Calculated properties

| Compound | Space group | Case | measured | Method | Remark | Result |
|---|---|---|---|---|---|---|
| Hf2Ti2CN3 | P-3m1 | on the lattice of Hf2Zr2CN3 | - | DFT-PBEsol | - | phonon contribution to the basal-plane electrical resistivity at 300 K 67.69 μΩ·cm; 300 K lattice-scattering resistivity along c 25.08 μΩ·cm; electron-phonon coupling strength λ 0.610; electronic mean free path ℓ at 300 K 3.611 nm |
| trigonal In$_2$Ga$_3$AlSb$_6$ | P3m1, No. 156 | - | - | sX-LDA | doubtful: the gap is so narrow that the bands may be crossed or inverted | calculated energy gap 0.06 eV |
| cubic NbPtGa | F-43m, No. 216 | - | - | DFT-PBEsol | - | enthalpy of formation -0.61 eV atom⁻¹ |
| GeInSbSe | P3m1 | - | - | rev-vdW-DF2 | - | enthalpy of formation -0.19 eV atom⁻¹ |
| tetragonal YFe$_2$P$_2$ | I4/mmm, No. 139 | in the YRu$_2$P$_2$ lattice | - | DFT-PBEsol | - | calculated energy gap 0.00 eV |
| tetragonal SrHg$_3$Ga | I4mm, No. 107 | +1.5% strain along [100], no Poisson relaxation | - | DFT-HSE06 | - | DOS within ~0.2 eV of E$_F$ 0.382 states/eV per atom; E$_{strained}$ − E$_{unstrained}$ 1.413 meV per atom; stress along the uniaxial loading direction (positive for tension) 1.100 GPa |
| orthorhombic ScInN$_2$ | Pmmn, No. 59 | at a pressure of 6 GPa | - | TPSS | - | atomic volume 11.8 Å^3/atom |
| KGeSb | P63mc | - | - | PET-OMAD-S (machine-learned potential) | - | enthalpy of formation -0.27 eV atom⁻¹ |
| Cu2InGaTe4 | I-42m | - | - | DFT (LDA) | - | enthalpy of formation -0.22 eV atom⁻¹ |
| tetragonal CuTaAl$_6$ | P4/mmm, No. 123 | in the TiTaAl$_6$ lattice | - | HISS | - | DOS within ~0.2 eV of E$_F$ 0.323 states/eV per atom |
| LuTaO4 | Cmcm | - | LuTaO4 (P2/c): volume 11.92 Å³/atom (diffraction) | DFT-PBEsol | - | atomic volume 15.5 Å^3/atom |
| trigonal Co$_2$Al$_2$Si | P-3m1, No. 164 | -1% strain applied along the [0001] axis | - | DFT-HSE06 | - | wavenumber of the lowest-lying optical phonon at the Brillouin zone centre (negative if imaginary) 244.9 cm⁻¹ |
| hexagonal LiVTe$_2$ | P6$_3$/mmc, No. 194 | (0001)-plane biaxial strain: -1% | - | PET-OMAD-S (machine-learned potential) | without LO-TO splitting | highest optical phonon frequency at Γ 318 cm⁻¹ |
| tetragonal MgZrAg | P4/nmm, No. 129 | - | - | EAM (force field) | doubtful: it relaxed to a cell whose proportions differ from the given one's by over 8% | second-order elastic constant C$_{44}$ 49.86 GPa; isotropic Poisson ratio (VRH) 0.376; polycrystalline longitudinal sound velocity 3.979 km s⁻¹; S-wave velocity of the polycrystalline material 1.773 km s⁻¹; Debye temperature (elastic) 215.8 K |
| rhombohedral Pb$_2$CdSn$_2$S$_5$ | R-3m, No. 166 | (0001)-plane biaxial strain: -1.5% | - | WC | - | calculated energy gap 0.00 eV |
| triclinic Cu$_2$SiSeS$_3$ | P1, No. 1 | - | - | DFT-PBEsol | - | atomic volume 18.6 Å^3/atom |
| wurtzite AlP | - | (0001)-plane biaxial strain: -1.6% | unstrained AlP (cubic, F-43m): density 2.4 g/cm³ (300 K) | DFT-r2SCAN | - | unit-cell edge length a 3.800 Å; unit-cell edge length c 6.395 Å; ρ 2.407 g/cm3; mean distance to the closest neighbouring atom 2.344 Å; distance from phosphorus to the closest atom in its first coordination shell 2.344 Å; maximum distance from P to its first-shell neighbors 2.373 Å |
| antiperovskite Y$_3$SnC | - | - | - | PBEsol+SOC | - | DOS within ~0.4 eV of E$_F$ 0.429 states/eV per atom |
| Ca4YScSe6 | C2/m | - | - | HSEsol | - | calculated energy gap 0.00 eV |
| MgScCu3Ag | R3m | - | - | HSE12s | - | DOS within ~0.2 eV of E$_F$ 0.419 states/eV per atom |
| Ba3Bi2Se6 | R-3m | - | - | r2SCAN+rVV10 | without LO-TO splitting | highest optical phonon frequency at Γ 180 cm⁻¹ |
| tetragonal InAl$_4$Sb$_3$As$_2$ | I-4m2, No. 119 | - | - | MS1 | - | reciprocal of the direction-averaged inverse hole effective mass 0.203 m0 |
| monoclinic TlCu$_3$S$_2$ | C2/m, No. 12 | - | - | r2SCAN0 | - | calculated energy gap 2.01 eV |
| MnP-type NiSi | Pnma | - | volume 12.15 Å³/atom (diffraction) | DFT-HSE06 | - | atomic volume 11.8 Å^3/atom |